Calculations on a (100)-oriented Te5Se surface (C2) (5.9 Å film) with DFT (LDA) yield an electron affinity (EA) of 5.15 eV. Calculations on a 2D sheet of WMoS2Se2 with DFT-PBEsol (remark: doubtful) yield an electron affinity (EA) of 4.22 eV. With LAK, we obtain for a (100)-oriented ScInO3 surface (C2/m) (11.5 Å film) an electron affinity (EA) of 3.85 eV. With DFT-PBE, we obtain for a (010)-oriented ZnMgO2 surface (Cm) (6.5 Å film) an electron affinity (EA) of 3.50 eV. Calculations on a sheet of SnGeSe2 (P21/m) (2 layers) with SCAN yield an electron affinity (EA) of 3.96 eV. With DFT-PBE, we obtain for a (11-20)-oriented B3BiAsSb surface (P3m1) (3.7 Å film) an electron affinity (EA) of 3.81 eV. Calculations on the (001) surface of SnGeSi (C2/m) (5.3 Å film, hydrogen-capped) with DFT-PBEsol yield an electron affinity (EA) of 3.64 eV. With PBE0@PBE, we obtain for a 2D sheet of Hf3Se2S3Te an electron affinity (EA) of 4.24 eV. Calculations on a (100)-oriented TaScO4 surface (Cmmm) (10.1 Å film) with DFT-PBE yield an electron affinity (EA) of 6.06 eV. With DFT (r2SCAN), we obtain for a (110)-oriented GaInP2 surface (Pmn2_1) (7.1 Å film) an electron affinity (EA) of 3.31 eV. Calculations on a slab cut parallel to the (110) plane of InAs (about 9 Å thick, with N for the outermost As) with HSE06@PBE yield an electron affinity (EA) of 5.15 eV. With DFT-PBE, we obtain for a (100)-oriented SnSi2Ge3 surface (I-4m2) (6.1 Å film, hydrogen-capped) an electron affinity (EA) of 3.49 eV. With DFT (LDA), we obtain for the (110) surface of rock-salt KCl (Fm-3m) (8.8 Å film) an electron affinity (EA) of 1.09 eV. In experiments on KCl (Fm-3m), the electron affinity is 0.38 eV (single crystal, additively coloured crystal with K colloids, 300-450 C, assuming metal work function 2.2 eV, electronic conductivity temperature dependence). Calculations on a (11-20)-oriented MgGeN2 surface (P3m1) (16.0 Å film) with PBE0@PBE yield an electron affinity (EA) of 3.38 eV. With DFT (r2SCAN), we obtain for a 2D sheet of Hf2S2TeSe an electron affinity (EA) of 4.80 eV. With PBE+D3(BJ), we obtain for the (010) surface of Si2N2O (Cmc21) (11.0 Å film) an electron affinity (EA) of 3.42 eV. With DFT-PBEsol, we obtain for the (11-20) surface of InGa2P3 (P3m1) (3.9 Å film) an electron affinity (EA) of 3.76 eV. Calculations on a (11-20)-oriented Al2InSb3 surface (P3m1) (8.8 Å film) with HSEsol yield an electron affinity (EA) of 3.98 eV. Calculations on a (010)-oriented ZnMg4O5 surface (Immm) (4.2 Å film) with DFT-PBEsol yield an electron affinity (EA) of 2.40 eV. Calculations on a 2D sheet of alpha-SnO (P4/nmm) (2 layers) with DFT (LDA) yield an electron affinity (EA) of 3.77 eV. Measurements on SnO (P4/nmm) find an electron affinity of 3.8 eV (printed film about 4 nm thick, UPS). Calculations on a 2D sheet of 4H-SnS2 (P6_3mc) (2 layers) with HSE06@PBE yield an electron affinity (EA) of 5.05 eV. As measured, SnS2 (P-3m1) has an electron affinity of 4.2 eV. Calculations on a slab cut parallel to the (11-20) plane of AlGaN2 (about 8 Å thick, with In for the outermost Ga) with HSE06@PBE yield an electron affinity (EA) of 3.55 eV. Calculations on the (10-10) surface of wurtzite GaN (P63mc) (5.5 Å film) with DFT-PBEsol yield an electron affinity (EA) of 3.86 eV. In the lab, it shows an electron affinity of 4.06 eV ((10-10) face, scanning tunnelling spectroscopy in vacuum). Calculations on the (001) surface of beta-Ag2Te (P21/c) (15.5 Å film) with RPBE yield an electron affinity (EA) of 3.90 eV.